DFT results

Crystal	Space group	System	Method	Remark	Volume [Å³ per atom]	measured
orthorhombic NiPtCoCu	Pmmm	+1.5% biaxial strain in the (100) plane	PET-OMat-S (machine-learned potential)	-	12.6	-
Ba3TaTi2O9	P4/mmm	-	MACE-MPA-0 (machine-learned potential)	-	13.7	-
B1 CdTe	-	-	PBEsol	-	27.0	CdTe (F-43m): volume 34.01 Å³/atom (diffraction)
LuNbO4	Cmmm	-	SevenNet-l3i5 (machine-learned potential)	-	13.1	-
monoclinic Bi2Rh	P21/c	-	revPBE	-	25.7	volume 24.14 Å³/atom (diffraction)
Ca2CuFeO4	P4/mmm	-	rigid-ion Morse (force field)	doubtful: it relaxed to a cell whose proportions differ from the given one's by over 8%	11.2	-
Ge5SSe4	Immm	-	PBEsol	-	21.0	-
2H-WTe2	-	-	LDA	-	23.9	-
In4Ga3ScN8	Pm	-	MACE-MPA-0 (machine-learned potential)	-	14.2	-
rhombohedral FeRu	R-3m	-	PBE	not the ground state	12.8	-
orthorhombic ZnGeN2	-	+1% biaxial strain in the (001) plane	MACE-MPA-0 (machine-learned potential)	-	12.0	unstrained ZnGeN2 (Pna21): volume 11.40 Å³/atom (diffraction)
orthorhombic tridymite (SiO2)	C2221	+4.5% uniaxial strain along [010]	Tersoff (force field)	-	15.7	unstrained SiO2 (C2221): volume 15.08 Å³/atom (diffraction)
monoclinic Ti3Ta4C7	Cm	-3% biaxial strain in the (001) plane	PBEsol	-	10.1	-
SnGeSi2O8	C2	-3% biaxial strain in the (001) plane	PBE	-	15.4	-
trigonal ordered In0.125Al0.875N	P3m1	-	PBEsol	-	11.0	-
monoclinic In4N3Cl3	Cm	-1% biaxial strain in the (001) plane	PBEsol	-	20.5	-
tetragonal TaZrPb2O6	P4/mmm	-2.25% biaxial strain in the (001) plane	SevenNet-l3i5 (machine-learned potential)	-	13.9	-
NbW2Mo3	C2/m	+1.6% biaxial strain in the (001) plane	LDA	-	15.8	-
tetragonal GaAuMg	I-4m2	-	PET-MAD-S 1.6 (machine-learned potential)	-	21.0	GaAuMg (P-62m): volume 17.62 Å³/atom (296 K, diffraction)
rhombohedral AlCu3Ni	R3m	-	PBE	-	12.4	-
hexagonal ZnS	P63mc	+4.5% biaxial strain in the (0001) plane	MACE-MPA-0 (machine-learned potential)	-	21.5	unstrained ZnS (4-layer polytype, P63mc): volume 19.81 Å³/atom (diffraction)
monoclinic SnInCu	Cm	-	PET-OMat-S (machine-learned potential)	-	22.2	-
rhombohedral Li2SbVO6	R-3	-	PBEsol	-	9.8	-
cubic Cu12NiLa	Fm-3c	-	PBE	-	13.9	-
trigonal WSSe	P-3m1	+1.2% biaxial strain in the (0001) plane	GFN1-xTB (tight binding)	-	18.3	-
β-Si3N4	-	started as P63/m	SevenNet-0 (machine-learned potential)	-	10.6	volume 10.40 Å³/atom (295 K, diffraction)
hexagonal close-packed Lu	-	-	r2SCAN	-	29.1	volume 29.69 Å³/atom (diffraction)
HfTi3N4	Pm-3m	-	PBEsol	-	10.0	-
monoclinic ordered Zn0.75Hg0.25Se	Pm	-0.5% biaxial strain in the (010) plane	MACE-MPA-0+D3(BJ) (machine-learned potential)	-	24.3	-
monoclinic Ti3VSi4	Pm	-	PBE	-	14.5	-
CsCl-type RuSc	-	+3% biaxial strain in the (111) plane	PBE	-	17.0	unstrained RuSc (Pm-3m): volume 16.43 Å³/atom (diffraction)
Al2Se3	R3	-	PBEsol	-	24.3	Al2Se3 (Cc): volume 24.63 Å³/atom (diffraction)